Simulation summary

Calculations on a (001)-oriented rock-salt hafnium mononitride surface (d_slab = 9.0 Å) with DFT (PBEsol) yield a vacuum work function of 2.3 eV. Measurements on HfN (Fm-3m) find a work function of 3.7 eV.

Calculations on a (11-20)-oriented alpha-lithium metaaluminate surface (d_slab = 7.0 Å) with HSE06@PBE yield a theoretical electronic band gap of 4.9 eV.

With BLYP, we obtain for a (110)-oriented zinc-blende indium(III) nitride surface (d_slab = 7.1 Å) a VBM depth below vacuum of 5.0 eV.

Calculations on Sb substituting for Sn in GeSiCSn [P3m1] (1 in 9) with DFT (PBEsol) yield a substitution energy E_sub of 1.3 eV.

Calculations on rhombohedral Fe9GdY2 [R3m] with SevenNet-l3i5 (machine-learned potential) yield a θD^el of 267.6 K.

With MACE-MPA-0 (machine-learned potential), we obtain for a 2D sheet of 2H-tin(IV) sulfide [P-3m1] (1 monolayer) (remark: doubtful: it includes the strain energy of another functional's geometry) a ΔEf of -0.4 eV per atom.

Calculations on a 2D sheet of trigonal HfSSe [P3m1] (5 layers thick) with MS2 (remark: doubtful) yield a conduction band minimum below the vacuum level of 5.1 eV.

Calculations on Sc2In2AlN5 [Imm2] with AM05 (remark: doubtful: it includes the strain energy of another functional's geometry) yield a ΔEf of -1.0 eV per atom.

With DFT (r2SCAN), we obtain for neutral Hg on the Zn site in trigonal HgS2Zn [P3m1] (supercell of 36 atoms) an average outward displacement of the defect's nearest neighbors of 0.184 Å and a maximum host-atom displacement of 0.189 Å.

Calculations on tetragonal CNNbTi [I-4m2] with DFT (PBEsol) yield a volume of 10 A^3/atom.

With hybrid DFT (HSE06), we obtain for a sheet of MoSn2S6 [R-3] (2 layers) a theoretical electronic band gap of 0.0 eV.

With PET-MAD-S 1.6 (machine-learned potential), we obtain for a (100)-oriented orthorhombic GePdPtSi surface [Pmn2_1] (d_slab = 3.6 Å) a surface energy γ of 1.0 J m⁻².

Calculations on Ba3HfTi2O9 [Pmm2] with DFT (PBE) yield a lattice parameter along the a axis of 4.090 Å, a lattice parameter b of 12.13 Å and a cell parameter along the c axis of 4.198 Å.

With DFT (PBE), we obtain for CoNi4Cu [Cm] a ΔEf of 0.0 eV per atom.

Calculations on L10 PdPt with DFT (PBE) yield a N(E) within ~0.2 eV of EF of 1.772 states/eV per atom and a ⟨vF⟩ of 3.426 10⁵ m/s.

Calculations on the (100) surface of WRuO4 [Cmmm] (13.5 Å film) with DFT (PBEsol) yield a N(E) within ~0.2 eV of EF of 0.565 states/eV per atom.

Calculations on a (0001)-cut slab of Co2Fe (roughly 12 Å in thickness, corresponding to a {111} face of the cubic parent) with DFT-LDA yield a N(E) within ~0.2 eV of EF of 1.613 states/eV per atom, a spin polarization ratio near the Fermi energy of -22.77 % and a largest atomic spin magnetic moment of 1.966 Bohr magnetons.

With MACE-MPA-0+D3(BJ) (machine-learned potential), we obtain for Th2S3-type titanium sesquioxide a volume of 9 A^3/atom. In the lab, Ti2O3 (R-3c) shows a volume of 10.44 Å³/atom (diffraction).

With DFT-LDA, we obtain for a neutral Ag monovacancy (next to 8 Ag, 2 Al and 2 Cu) in monoclinic Ag7AlCu6 [Pm] (supercell of 28 atoms) a N(E) within ~0.4 eV of EF of 0.298 states/eV per atom.

With DFT-LDA, we obtain for a (11-20)-oriented rhombohedral CuZn surface [R-3m] (d_slab = 7.8 Å) a surface energy γ of 1.6 J m⁻².

With PET-OMat-S (machine-learned potential), we obtain for Nb replacing Hf (3-fold site) in η-Hf3N2 [R-3m] (1 out of 21) a substitution energy E_sub of 0.6 eV.

Calculations on a (001) slab of galena (lead sulphide) (d_slab = 8.9 Å) with WC yield a VBM depth below vacuum of 4.4 eV. In the lab, PbS (Fm-3m) shows an ionisation energy of 5 eV (photoemission threshold).

Calculations on hexagonal MoS4V [P-6m2] with PBE+D3(BJ) yield a N(E) within ~0.4 eV of EF of 0.293 states/eV per atom, a spin polarization ratio near the Fermi energy of -19.14 % and a largest atomic spin magnetic moment of 0.694 Bohr magnetons.

Calculations on a (110)-oriented zinc-blende indium monobismuthide surface (d_slab = 14.5 Å) with DFT (r2SCAN) (remark: doubtful: the gap is so narrow that the bands may be crossed or inverted) yield a theoretical Eg (direct) of 0.020 eV.

With PBE+D3(BJ), we obtain for hexagonal WS2 (tungsten disulphide) [P6_3/mmc] a lattice parameter along the a axis of 3.153 Å and a cell parameter along the c axis of 12.13 Å. Experiment gives it a = 3.159 Å (synchrotron powder XRD).

With PBE+U, we obtain for a neutral Ge-on-P antisite in a sheet of MnP2GeSe6 (30-atom cell) a total spin magnetic moment of the cell of 14 Bohr magnetons and a largest atomic spin magnetic moment of 4.425 Bohr magnetons.

Calculations on monoclinic K5NaO8Sb2 [P2] with DFT (PBEsol) (remark: doubtful) yield a hole conductivity effective mass (directional harmonic mean) of 4.591 m₀.

With rSCAN, we obtain for a (111) slab of cubic Al (aluminium) [Fm-3m] (d_slab = 9.2 Å) a vacuum work function of 4.2 eV. Measurements on it find a work function of 4.3 eV (single crystal, (111) face).

With LAK, we obtain for Zr replacing Ti in AlCTi2 MAX phase [P6_3/mmc] (1 out of 16) (remark: doubtful: it includes the strain energy of another functional's geometry) a substitution energy E_sub of 0.4 eV.

Calculations on the (100) surface of HfSnO4 [Cmmm] (10.2 Å film) with optB88-vdW yield a surface energy γ of 1.2 J m⁻².

Calculations on a (110)-oriented cubic CuNi2Zn surface [Fm-3m] (d_slab = 8.0 Å) with DFT-LDA yield a vacuum work function of 5.1 eV.

With DFT (PBE), we obtain for a (11-20)-cut slab of Al4C2Si (approximately 7 Å thick, indexed in the ordered unit cell, with Sn on the outermost Si sites) (remark: doubtful: the gap is so narrow that the bands may be crossed or inverted) a theoretical Eg (direct) of 0.367 eV.